First-principles data

Formula & Symmetry & System & Method & Remark & Volume [Å³/atom] & expt. \\
\hline
Ta6Mo & I4/mmm, no. 139 & -4.5% equibiaxial strain in (110) & PET-OMat-S (machine-learned potential) & - & 17.2 & - \\
Mg2Zn5S5Se2 & R3m & - & r²SCAN & - & 21.3 & - \\
CrTi5MoN7 & R3m, no. 160 & - & PET-OMat-S (machine-learned potential) & - & 9.6 & - \\
MnCoFe2 & P4/mmm, no. 123 & [001] axis strained uniaxially by +1.5% & GGA-PBEsol & - & 10.8 & - \\
WIn2OF5 & I4mm, no. 107 & under an applied pressure of 6 GPa & optPBE-vdW & - & 15.6 & - \\
InS & I4/mmm & - & HSE & - & 22.2 & InS (Pnnm): volume 23.29 Å³/atom (diffraction) \\
La2Sc2In2O & I4/mmm & - & HSE & - & 24.9 & - \\
SrCa3MgIn3 & R-3m, no. 166 & R-3m configuration, 25% heteroatomic pairs & GGA-PBEsol & - & 28.9 & - \\
ordered Sn2.5Si0.5C2 & Cm, no. 8 & under an applied pressure of 16 GPa & r²SCAN & - & 15.1 & - \\
LaPdCuZn & R3m, no. 160 & - & GGA-PBEsol & - & 19.4 & - \\
CoRuCu10 & Cm, no. 8 & atomic ordering with Imm2 symmetry & r²SCAN & doubtful & 11.7 & - \\
HfTi3Sn2 & P-3m1 & - & GGA-PBEsol & - & 18.6 & - \\
USn & R-3m, no. 166 & [0001] axis strained uniaxially by +0.8% & HSE & doubtful: it relaxed to a cell whose proportions differ from the given one's by over 8% & 25.9 & - \\
ordered Ge2.5Si0.5C2 & Cm, no. 8 & - & r²SCAN & - & 14.1 & - \\
Ta3SBr7 & Cm, no. 8 & - & rev-vdW-DF2 & - & 25.0 & - \\
chalcopyrite ZnSnP2 & - & +2% equibiaxial strain in (001) & PET-MAD-S 1.6 (machine-learned potential) & - & 23.1 & - \\